First-principles data

| compound | symmetry | case | method | remark | result | lab value |
|---|---|---|---|---|---|---|
| phi-AgIn2 | - | - | r²SCAN | - | cell volume per atom 22.4 Å^3/atom | volume 22.17 Å³/atom (diffraction) |
| In7Bi2 | P-31m | - | LDA | doubtful | N(E) within ~0.2 eV of EF 0.492 states/eV per atom | - |
| Ba2ZrSnO6 | P4/mmm | - | LDA | - | calculated band gap Eg 2.28 eV | BaZr0.5Sn0.5O3 (alloy, Pm-3m): band gap 4.2 eV (UV-vis diffuse reflectance at room temperature) |
| NbSn2S5Se | P3m1 | - | HSE06 | - | N(E) within ~0.2 eV of EF 0.198 states/eV per atom | - |
| Al2ZrO5 | Cmcm | - | r²SCAN | - | calculated band gap Eg 5.34 eV | - |
| C18Cl12 | C2/c | - | r²SCAN+D3(BJ) | - | cell volume per atom 18.5 Å^3/atom | - |
| Mg2AgO6Cl | R3 | - | SevenNet-l3i5 (machine-learned potential) | doubtful: it relaxed to a cell whose proportions differ from the given one's by over 8% | heat of formation -0.74 eV atom⁻¹ | - |
| GdLi2Au3 | P4/mmm | - | PBEsol+U | - | magnetic moment 1.24 μB per atom | - |
| Y6AgIn5 | Cmmm | - | MACE-MPA-0 (machine-learned potential) | - | heat of formation -0.49 eV atom⁻¹ | - |
| FeAg2 | Pnma | - | LDA | doubtful: it includes the strain energy of another functional's geometry | heat of formation 0.31 eV atom⁻¹ | - |
| SrPt2GaAl | I-4m2 | - | BLYP | doubtful: it includes the strain energy of another functional's geometry | heat of formation -1.01 eV atom⁻¹ | - |
| Zr4N3 | R3m | (0001)-plane biaxial strain: +0.8% | PBEsol | doubtful: the average over energy may be far from the value at the Fermi level itself, and can even change the other way | N(E) within ~0.2 eV of EF 0.644 states/eV per atom | - |
| Ni2CoAuSe8 | C2/m | - | LDA | - | N(E) within ~0.4 eV of EF 0.528 states/eV per atom | - |
| Ir3Cu2 | R-3m | - | TM | doubtful: it includes the strain energy of another functional's geometry | heat of formation 0.09 eV atom⁻¹ | - |
| HgWO4 | I4_1/a | - | HSE06 | - | heat of formation -1.47 eV atom⁻¹ | HgWO4 (C2/c): formation enthalpy -937 kJ/mol (298 K) |
| NiAg2Sn4 | C2/m | - | PBEsol | - | heat of formation -0.11 eV atom⁻¹ | - |
| MgSc2Ir | P4/mmm | - | vdW-DF-C09 | - | calculated band gap Eg 0.00 eV | - |
| ScAgZn4 | P6_3mc | - | HSE06 | - | cell volume per atom 16.4 Å^3/atom | - |
| NpOSe | P4/nmm | [100] axis strained uniaxially by +2.4% | r²SCAN | doubtful: the cells may be in different spin or electronic states, so their differences needn't come from the stated change | magnetic moment 1.00 μB per atom | - |
| Y2FeC2 | C2/m | (001)-plane biaxial strain: +3%, cell clamped out of plane | PBEsol | - | magnetic moment 0.14 μB per atom | - |
| BaAu2SiS3Se | C2 | ordered, space group C2, 50% unlike pairs | BEEF-vdW | doubtful: it includes the strain energy of another functional's geometry | relative energy vs. the P1 ordering with 50% heteroatomic pairs -0.523 meV/atom | - |
| TaRu3 | Pm-3m | - | MS-PBEl | - | cell volume per atom 14.5 Å^3/atom | - |
| ScRhIn5 | P4/mmm | - | r²SCAN | - | R at 589 nm 58.91 %; refractive index at a wavelength of 589 nm 3.185; Im(ñ) at 589 nm 3.673; refractive index at a wavelength of 193 nm 0.824; Im(ñ) at 193 nm 2.304 | - |
| Cd5S2Te3 | R-3m | - | PBEsol | - | calculated band gap Eg 0.00 eV | - |
| GdAgOS | P4/nmm | using the GdAgOSe cell parameters | r²SCAN | - | magnetic moment 1.75 μB per atom | - |
| WV3O8 | Cmmm | (001)-plane biaxial strain: +1% | PBEsol | - | cell volume per atom 10.2 Å^3/atom | - |
| Pt3Te2 | Cmcm | - | PET-OMat-S (machine-learned potential) | - | cell volume per atom 20.6 Å^3/atom | - |
| Cr3Fe | P6_3/mmc | - | PET-OMat-S (machine-learned potential) | - | cell volume per atom 11.4 Å^3/atom | - |
| CsScSe2 | C2/c | - | PBEsol | without LO-TO splitting | maximum zone-center phonon frequency (no LO-TO splitting) 365 1/cm | - |
| Zr2SnTiTe8 | C2/m | (001)-plane biaxial strain: +1.5% | r²SCAN+D3(BJ) | - | N(E) within ~0.4 eV of EF 0.374 states/eV per atom; strain energy per atom 2.586 meV/atom; mean in-plane normal stress in the tension-positive convention 0.980 GPa | - |
| MnRh3Ga2 | P-3m1 | ↑↑ spin arrangement | PBEsol | - | cell volume per atom 13.4 Å^3/atom | - |
| Fe2Sb3 | R-3c | (0001)-plane biaxial strain: +1.5%, cell clamped out of plane | HSE06 | - | N(E) within ~0.2 eV of EF 0.325 states/eV per atom; spin polarisation near the Fermi level 8.10 %; maximum spin magnetic moment on a single atom 3.111 μ_B | - |